Crystal; Space group; System; Method; Remark; Aggregate compressional wave velocity VP [km s⁻¹]; S-wave velocity of the polycrystalline material [km s⁻¹]; Elastic-constant Debye temperature TD [K]; experiment
cubic perovskite BaNbO3; -; -; PET-OMat-S (machine-learned potential); -; 6.493; 3.608; 492.7; -
cubic As2O3; -; -; SevenNet-l3i5+D3(BJ) (machine-learned potential); -; 2.471; 1.554; 198.7; As2O3 (phase not stated): Debye temperature 140 K (calorimetric)
zinc-blende GeSi; -; -; PBE; -; 6.264; 3.824; 448.0; -
MgO8Sc4Zn; #216; -; rigid-ion Morse (force field); -; 8.109; 4.291; 625.0; -
half-Heusler PdSnZr; -; -; PET-MAD-S 1.6 (machine-learned potential); -; 4.933; 2.660; 318.5; -
CdCl3Cs; #221; with the lattice vectors of CsCdBr3; SevenNet-0 (machine-learned potential); -; 2.613; 1.486; 149.7; -
β-HgS; #216; -; PET-MAD-S 1.6+D3(BJ) (machine-learned potential); -; 3.063; 1.181; 135.0; "HgS (cinnabar, P3121): longitudinal speed of sound 2.4 km/s, transverse speed of sound 1.27 km/s; HgS (phase not stated): Debye temperature 152 K (calorimetric, extrapolated to 0 K)"
cubic Br6Cs2Sn; -; -; PET-OMat-S+D3(BJ) (machine-learned potential); -; 2.069; 1.124; 112.8; -
MoRu2Al; Fm-3m; -; PET-MAD-S 1.6 (machine-learned potential); -; 5.930; 3.010; 415.0; -
rock-salt SbSn; -; -; PET-OMat-S (machine-learned potential); -; 3.478; 1.933; 207.4; SbSn (rhombohedral, incommensurately modulated superlattice, R-3m): Debye temperature 208 K (calorimetric, specific heat)
B2 RuSi; -; -; PBEsol; -; 7.114; 3.737; 537.9; -
zinc-blende SeZn; #216; -; Stillinger-Weber (force field); -; 4.324; 2.262; 265.7; longitudinal speed of sound 4.27 km/s (298 K), transverse speed of sound 2.46 km/s, Debye temperature 271 K
fcc Cu; -; -; WC; doubtful; 5.265; 2.513; 374.2; longitudinal speed of sound 5010 m/s (298 K, rolled), transverse speed of sound 2.26 km/s (polycrystal, 293 K), Debye temperature 315 K (fcc, mean value)
B6Ca; #221; with the lattice vectors of LaB6; PBEsol; -; 10.31; 5.817; 892.4; unstrained B6Ca (Pm-3m): Debye temperature 1085 K
LaPb3; #221; with the lattice vectors of LaSn3; MACE-MPA-0 (machine-learned potential); -; 3.434; 1.684; 186.2; -
GeSi11; #8; -; GFN1-xTB (tight binding); -; 7.777; 4.379; 516.3; -
Mo7Nb; #229; -; MACE-MPA-0 (machine-learned potential); -; 6.667; 3.292; 436.5; -
NiPSc; #216; -; MACE-MPA-0 (machine-learned potential); -; 6.792; 3.695; 497.4; -
rock-salt GeSe; -; -; PBE; -; 4.599; 2.822; 328.0; -
Ag2Mg3Se4; #215; -; PET-OMat-S (machine-learned potential); -; 3.818; 1.645; 187.1; -
LiRu2Ta; #225; -; MACE-MPA-0 (machine-learned potential); -; 4.962; 2.678; 366.0; -
cubic NNb; -; -; PET-MAD-S 1.6 (machine-learned potential); -; 6.539; 3.025; 459.1; "Debye temperature 363 K (calorimetric, heat capacity); NNb (hexagonal epsilon-NNb, P63/mmc): longitudinal speed of sound 8.77 km/s (ceramic, 300 K, ultrasonic interferometry), transverse speed of sound 4.91 km/s (ceramic, 300 K, ultrasonic interferometry)"
MoNb; #221; with the lattice vectors of WMo; PET-OMat-S (machine-learned potential); -; 6.137; 2.738; 365.2; unstrained Nb0.5Mo0.5 (alloy, bcc, Im-3m): Debye temperature 380 K (calorimetric)
Sn3N4; I-43d; -; PBE; -; 4.673; 2.613; 348.9; -
rock-salt SeSn; -; -; PBE; -; 3.870; 2.240; 244.7; "SeSn (Pnma): longitudinal speed of sound 2.73 km/s (ultrasonic pulse echo), transverse speed of sound 1250 m/s (ultrasonic pulse echo); SeSn (phase not stated): Debye temperature 210 K (80 K)"
zinc-blende GaN; F-43m; -; PBEsol; -; 7.354; 4.181; 615.4; "GaN (P63mc): transverse speed of sound 4.44 km/s (from the single-crystal elastic constants), Debye temperature 600 K (298 K); GaN (wurtzite, P63mc): longitudinal speed of sound 8 km/s"
cubic O3SrZr; #221; -; rigid-ion Morse (force field); -; 7.771; 4.390; 597.7; -
cubic BaMoO3; -; -; PET-MAD-S 1.6 (machine-learned potential); -; 6.351; 3.560; 499.3; -
Pd; #225; -; EAM (force field); -; 4.659; 2.029; 278.3; longitudinal speed of sound 4540 m/s (fcc, 293 K), transverse speed of sound 1900 m/s (fcc), Debye temperature 274 K (compiled low-temperature limit)
Ni3Pd; #221; with the lattice vectors of PdPt3; PET-OMat-S (machine-learned potential); -; 2.865; 1.911; 249.4; -
Al2CoRu; #225; -; MACE-MPA-0 (machine-learned potential); -; 7.231; 4.201; 596.2; -
cubic perovskite O3SrV; -; -; PET-OMat-S (machine-learned potential); -; 7.109; 3.793; 551.8; -